When rock-salt ScN is calculated with vdW-DF-cx, the lattice constant a is 4.475 Å. Experiment gives it a = 4.51 Å (rock-salt).
We ran BEEF-vdW on SrB6 (No. 221) and found that its formation energy is -0.47 eV/atom. As measured, SrB6 (Pm-3m) has a formation enthalpy of -50.4 kcal/mol (298 K).
When Ru2Si3 (No. 60) is calculated with rev-vdW-DF2, the formation energy is -0.59 eV/atom.
We ran HSEsol on chalcopyrite AgGaS2 (No. 122) and found that its isotropic shear modulus is 23.4 GPa, its isotropic Young's modulus is 63.6 GPa, its isotropic Poisson's ratio is 0.356, its elastic constant C11 is 97.1 GPa, its elastic constant C12 is 64.3 GPa and its elastic constant C13 is 63.7 GPa. When it is measured, the shear modulus is 19 GPa, the Young's modulus is 52 GPa, the Poisson's ratio is 0.37, the C11 is 87.9 GPa (tetragonal, single crystal, 298 K), the C12 is 58.4 GPa (tetragonal, single crystal, 298 K) and the C13 is 59.6 GPa (average of published measurements).
We ran QSGW on Tl2SnS3 (C2/m) (on the r2SCAN+rVV10 structure) and found that its calculated least direct gap is 2.26 eV. In experiments on it, the band gap is 1.44 eV (monoclinic).
When SbSeI (Pnma) is calculated with B3LYP (remark: it relaxed far from the starting structure), the calculated least direct gap is 2.59 eV.
When Heusler Ni2NbSn is calculated with vdW-DF-cx, the formation energy is -0.24 eV/atom.
When orthorhombic EuMnO3 is calculated with PBE0, the elastic constant C33 is 258 GPa, the elastic constant C44 is 98.9 GPa and the elastic constant C66 is 89.4 GPa.